| Formula | Symmetry | Case | Method | Remark | Result | experiment |
|---|---|---|---|---|---|---|
| Ag<sub>3</sub>PS<sub>4</sub> | Pmn2<sub>1</sub>, no. 31 | - | DFT (LDA) | - | hole conductivity effective mass (directional harmonic mean) 0.894 m₀ | - |
| InGa2P3 | I-4m2 | - | r2SCAN+D3(BJ) | - | static relative permittivity 11.8 | - |
| rhombohedral ScF<sub>3</sub> | R-3c, no. 167 | on the lattice of InF3 | DFT-PBE | - | static relative permittivity 8.6 | - |
| ordered In<sub>0.2</sub>Ga<sub>0.8</sub>As<sub>0.4</sub>Sb<sub>0.6</sub> | R3m, no. 160 | +2% biaxial strain in the (0001) plane | DFT-PBEsol | - | a 4.345 Å; c-axis lattice parameter 51.65 Å; volumetric mass density 5.363 g/cm^3; ⟨d<sub>NN</sub>⟩ 2.568 Å; minimum first-shell distance around In 2.653 Å; distance from In to its farthest first-shell neighbor 2.825 Å | - |
| WMoS4 | - | sheet | PBE+U | - | CBM depth below vacuum 4.35 eV | - |
| AgBiCl<sub>4</sub> | C2/m, no. 12 | - | vdW-DF-C09 | doubtful | hole conductivity effective mass (directional harmonic mean) 1.688 m₀ | - |
| Sc<sub>2</sub>InN<sub>3</sub> | P-3m1, no. 164 | - | DFT-PBE | - | V/N 12.0 Å³ per atom | - |
| InGaAsBi | Pmm2, no. 25 | +1.2% biaxial strain in the (100) plane | DFT-PBE | - | calculated energy gap 0.00 eV | - |
| TaWN<sub>2</sub> | Pmm2, no. 25 | - | DFT-PBE | - | D(E) averaged from about 0.2 eV below to about 0.2 eV above E<sub>F</sub> 0.403 states/eV per atom; Fermi velocity averaged over the Fermi surface 5.036 10⁵ m/s; isotropically averaged Drude plasma energy 5.290 eV; direction-averaged ρλ 9.904 10⁻¹⁶ Ω m² | - |
| BaLaFe<sub>2</sub>O<sub>6</sub> | Fm-3m, no. 225 | -2% uniaxial strain along [111] | WC | - | D(E) averaged from about 0.2 eV below to about 0.2 eV above E<sub>F</sub> 0.315 states/eV per atom; spin polarization P close to the Fermi level -42.79 %; largest atomic spin magnetic moment 2.856 Bohr magnetons | - |
| ScZn<sub>2</sub>Te<sub>3</sub>H | P-6m2, no. 187 | - | PET-MAD-S 1.6 (machine-learned potential) | - | C<sub>44</sub> 18.28 GPa | - |
| ScYAl2O6 | P-3m1 | - | DFT-PBEsol | without LO-TO splitting | highest-frequency Γ mode without LO–TO splitting 813 cm^-1 | - |
| Co2WMoO8 | P2 | -3.6% uniaxial strain along [100] | DFT-PBE | - | magnetic moment per atom 0.50 Bohr magnetons per atom | - |
| ZrMoTe<sub>4</sub> | P-6m2, no. 187 | - | DFT (LDA) | - | D(E) averaged from about 0.2 eV below to about 0.2 eV above E<sub>F</sub> 0.399 states/eV per atom | - |
| zinc-blende ZrC | - | - | DFT-PBE | - | ΔE relative to the B1 phase 616.9 meV atom⁻¹ | - |
| Pt7NiGe4Si4 | Pm | - | DFT-PBE | - | V/N 15.8 Å³ per atom | - |
| Sr<sub>2</sub>CaF<sub>6</sub> | Immm, no. 71 | at 15 GPa | DFT-HSE06 | - | calculated energy gap 10.02 eV | - |
| SbNbSe4 | P-6m2 | on the lattice of SbNbS4 | PBE+D3(BJ) | - | D(E) averaged from about 0.2 eV below to about 0.2 eV above E<sub>F</sub> 0.656 states/eV per atom | - |
| η-Cu2In | P63/mmc | on the lattice of Ni2In | DFT-PBE | - | ⟨d<sub>NN</sub>⟩ 2.539 Å; mean first-shell distance at the Cu site 2.750 Å | - |
| La<sub>2</sub>FeZrS<sub>6</sub> | Fm-3m, no. 225 | - | MACE-MPA-0 (machine-learned potential) | - | enthalpy of formation -1.33 eV atom⁻¹ | - |
| B<sub>4</sub>N<sub>3</sub>P | Amm2, no. 38 | - | PET-OMat-S (machine-learned potential) | - | enthalpy of formation -0.58 eV atom⁻¹ | - |
| BaSi | Cmcm, no. 63 | at 1 GPa | DFT-r2SCAN | - | V/N 31.0 Å³ per atom | BaSi (Cmcm) at ambient pressure: volume 30.97 Å³/atom (diffraction) |
| wurtzite SiC | - | +0.75% biaxial strain in the (0001) plane | GW (G0W0@LDA) | - | calculated energy gap 3.27 eV | unstrained SiC (2H, P63mc): band gap 3.2 eV |
| PbTi<sub>2</sub>SnO<sub>6</sub> | P4mm, no. 99 | - | GLLB-SC | - | hole conductivity effective mass (directional harmonic mean) 0.611 m₀ | - |
| ordered Hf<sub>0.25</sub>Ti<sub>0.25</sub>Zr<sub>0.5</sub>O<sub>2</sub> | I-42m, no. 121 | +0.75% biaxial strain in the (001) plane | PET-OMat-S (machine-learned potential) | - | V/N 11.3 Å³ per atom | - |
| InGa2P2As | I-4m2 | - | DFT-r2SCAN | - | V/N 23.0 Å³ per atom | - |
| Sr<sub>3</sub>TeO<sub>6</sub> | R-3, no. 148 | - | DFT-PBE | - | hole conductivity effective mass (directional harmonic mean) 2.033 m₀ | - |
| ScNbO4 | P-4m2 | - | SevenNet-l3i5 (machine-learned potential) | - | enthalpy of formation -2.84 eV atom⁻¹ | - |
| 1T-SnS<sub>2</sub> | - | +2% biaxial strain in the (0001) plane | r2SCAN+D3(BJ) | - | energy difference ΔE with respect to the unstrained lattice 8.644 meV atom⁻¹; average in-plane stress (tensile positive) 3.006 GPa | - |
| Ge₂Bi₂SeSTe₃ | Cm | under an applied pressure of 2 GPa | MACE-MPA-0 (machine-learned potential) | - | V/N 29.1 Å³ per atom | - |
| B1 MgTe | - | - | GLLB-SC | - | electron effective mass 0.26 m₀ | - |
| HfZr<sub>2</sub>NbO<sub>8</sub> | P-4m2, no. 115 | -1% biaxial strain in the (110) plane | DFT-PBEsol | - | V/N 10.7 Å³ per atom | - |